{"formula": "rhombohedral ordered Si2.5Sn0.5C2", "sg": "R3m, No. 160", "xc": "GFN1-xTB (tight binding)", "density of states within about 0.2 eV of the Fermi level [states/eV per atom]": 0.313}
{"formula": "tetragonal chromium nitride", "sg": "I4/mmm, No. 139", "case": "(001) in-plane biaxial strain of +0.5%", "xc": "DFT (LDA)", "magnetic moment [μB per atom]": 0.0}
{"formula": "rhombohedral ordered InP0.5As0.5", "sg": "R3m, No. 160", "xc": "DFT (r2SCAN)", "volume [Å³ per atom]": 27}
{"formula": "InAlPAs", "sg": "Pmm2", "case": "+0.75% biaxial strain in the (001) plane", "xc": "PW91", "calculated band gap [eV]": 0.9}
{"formula": "monoclinic ordered Mg0.5Cd0.5Cl2", "sg": "P2/m, No. 10", "xc": "PBE+D3(BJ)", "shear modulus (Hill average) [GPa]": 11.20, "Young's modulus (Hill average) [GPa]": 28.76, "Poisson's ratio (Hill average)": 0.284}
{"formula": "PbHgSeTe", "sg": "P63mc", "xc": "PET-OMAD-S+D3(BJ) (machine-learned potential)", "formation energy [eV per atom]": 0.0}
{"formula": "c-hafnia", "measured": "HfO2 (phase not stated): formation enthalpy -271 kcal/mol (298 K)", "xc": "DFT (r2SCAN)", "formation energy [eV per atom]": -3.7}
{"formula": "monoclinic Li5Mn2Fe5O12", "sg": "C2, No. 5", "xc": "PBE+U", "formation energy [eV per atom]": -1.9}
{"formula": "tetragonal WSiC2", "sg": "I-42d, No. 122", "xc": "DFT (r2SCAN)", "density of states within about 0.2 eV of the Fermi level [states/eV per atom]": 0.616}
{"formula": "hexagonal chromium diboride", "sg": "P6_3/mmc, No. 194", "measured": "CrB2 (P6/mmm): bulk modulus 230 GPa (powder, high-pressure X-ray diffraction)", "xc": "MACE-MPA-0 (machine-learned potential)", "bulk modulus [GPa]": 322}
{"formula": "cubic ordered Sn0.25Si0.75C", "sg": "P-43m, No. 215", "case": "+1% uniaxial deformation along [111]", "xc": "DFT (PBEsol)", "lowest optical phonon at the zone centre (negative if imaginary) [cm⁻¹]": 216.9}
{"formula": "monoclinic NaLiMn2O4", "sg": "P2, No. 3", "case": "-1% uniaxial deformation along [001]", "xc": "SevenNet-0+D3(BJ) (machine-learned potential)", "volume [Å³ per atom]": 10}
{"formula": "trigonal InGa3TeSe3", "sg": "P3m1, No. 156", "case": "at a pressure of 6 GPa", "xc": "PBE+D3(BJ)", "calculated band gap [eV]": 0.0}
{"formula": "L12-ordered Au3Cu", "case": "(001) in-plane biaxial strain of +1.5%", "measured": "unstrained Au3Cu (ordered L1_2, Pm-3m): band gap 0 eV (metallic, no gap)", "xc": "DFT (r2SCAN)", "calculated band gap [eV]": 0.0}
{"formula": "monoclinic In4Te5O", "sg": "Cm, No. 8", "xc": "DFT (r2SCAN)", "remark": "doubtful", "hole mass (harmonic mean over directions) [m_e]": 0.873}
{"formula": "rhombohedral KNbO3", "sg": "R3m", "case": "+1.6% biaxial strain in the (0001) plane", "xc": "HSE06@PBE", "calculated band gap [eV]": 4.4}
{"formula": "rhombohedral SbBN2", "sg": "R3m, No. 160", "xc": "DFT (r2SCAN)", "density [g/cm³]": 6.263, "mean distance to the nearest neighbour [Å]": 1.729, "lattice constant a [Å]": 2.890, "lattice constant c [Å]": 17.66, "mean distance from the Sb site to its 4 nearest neighbours [Å]": 2.253}
{"formula": "Fe2Co2PtNi", "sg": "Amm2", "case": "+1% biaxial strain in the (001) plane", "xc": "EAM (force field)", "energy relative to the unstrained cell [meV/atom]": 1.138, "mean in-plane stress, positive in tension [GPa]": 1.597}
{"formula": "triclinic YSc2InN4", "sg": "P1, No. 1", "xc": "DFT (PBEsol)", "electron effective mass [electron masses]": 0.28}
{"formula": "orthorhombic HfWO5", "sg": "Pmm2, No. 25", "xc": "DFT (PBE)", "lattice constant a [Å]": 3.846, "lattice constant b [Å]": 8.059, "lattice constant c [Å]": 6.211, "density [g/cm³]": 7.631, "mean distance to the nearest neighbour [Å]": 1.890}
{"formula": "monoclinic Hf2Ta3WC6", "sg": "Cm, No. 8", "case": "(001) in-plane biaxial strain of +1%", "xc": "SevenNet-0 (machine-learned potential)", "energy relative to the unstrained cell [meV/atom]": 2.745, "mean in-plane stress, positive in tension [GPa]": 3.829}
{"formula": "rhombohedral ordered Sn0.375Ge0.0625Si0.5625", "sg": "R3m, No. 160", "xc": "GFN1-xTB (tight binding)", "shear modulus (Hill average) [GPa]": 11.42, "Young's modulus (Hill average) [GPa]": 32.19, "elastic constant C11 [GPa]": 64.70, "elastic constant C12 [GPa]": 50.47, "elastic constant C13 [GPa]": 55.05, "elastic constant C33 [GPa]": 103.3}
{"formula": "hexagonal Cu4MgPb", "sg": "P-6m2, No. 187", "case": "at a pressure of 10 GPa", "xc": "DFT (PBE)", "volume [Å³ per atom]": 14}
{"formula": "LuTaO4", "sg": "P2/c", "xc": "DFT (PBE)", "remark": "doubtful: the k-points may have missed a band edge, or a crossing of bands", "electron effective mass [electron masses]": 1.58}